First-principles data

Calculations on pyrite-type SnO2 with r2SCAN+rVV10 yield a longitudinal sound speed in the polycrystalline material of 7.254 km/s, a transverse elastic wave velocity in the polycrystal of 3.993 km/s and a Debye temperature from elastic wave velocities of 595.0 K. Measurements on SnO2 (P42/mnm) find a transverse speed of sound of 3.81 km/s. Measurements on SnO2 (rutile, P42/mnm) find a longitudinal speed of sound of 7.062 km/s (298 K, Hill average from single-crystal constants, ultrasonic pulse) and a Debye temperature of 563 K.
Calculations on PbSn2La (P4/mmm) with DFT (PBE) yield a longitudinal sound speed in the polycrystalline material of 3.177 km/s, a transverse elastic wave velocity in the polycrystal of 1.714 km/s and a Debye temperature from elastic wave velocities of 185.5 K.